DFT results

At the r2SCAN level, TiCd [P4/nmm] (+3% biaxial strain in the (001) plane, other dimensions held) shows a density of states within about 0.2 eV of the Fermi level of 0.639 states/eV per atom, a mean Fermi velocity of 3.301 10⁵ m/s, a Drude plasma energy (mean over directions) of 3.917 eV, a Drude plasma energy (in the basal plane) of 4.037 eV, a Drude plasma energy (along c) of 3.665 eV and a resistivity times mean free path, ρλ (mean over directions) of 16.10 10⁻¹⁶ Ω m². At the PBEsol level, RbLiS [P4/nmm] shows a calculated smallest direct gap of 2.932 eV. At the WC level, B3 zinc(II) oxide (-2% biaxial strain in the (001) plane) shows a mean electron mass of 0.12 m_e. As measured, unstrained ZnO (phase not stated) has an electron mass of 0.24 m_e (single crystal, bare mass, above LO phonon frequency, Faraday effect). According to PBEsol, Zr₂Ni [I4/mcm] (at 6 GPa) has a lattice constant a of 6.343 Å, a lattice constant c of 5.055 Å, a density of 7.876 g/cm³, a mean distance to the nearest neighbour of 2.637 Å, a shortest distance from Ni to its first shell of neighbours of 2.528 Å and a longest distance from Ni to its first shell of neighbours of 2.692 Å. When Zr2Ni (I4/mcm) at ambient pressure is measured, the density is 7.234 g/cm³ (single crystal, 293 K). When Zr2Ni (I4/mcm) at ambient pressure is measured, a = 6.487, c = 5.266 Å (diffraction). According to PET-OMat-S+D3(BJ) (machine-learned potential), 2H-SnS2 [P-3m1] (-1% biaxial strain in the (0001) plane) has an energy relative to the unstrained cell of 2.445 meV/atom and a mean in-plane stress, positive in tension of -1.755 GPa. According to GW (G0W0@PBE), B₂NP [P3m1] (at 1.5 GPa) has a calculated smallest direct gap of 1.973 eV. At the r2SCAN level, zinc-blende beryllium sulphide (+0.8% uniaxial strain along [111]) shows a volume of 15 Å³/atom. At the PBEsol level, nickel monoaluminide [P4/mmm] (on the lattice of TiAl) (remark: without LO-TO splitting) shows a top optical phonon of 111 cm-1.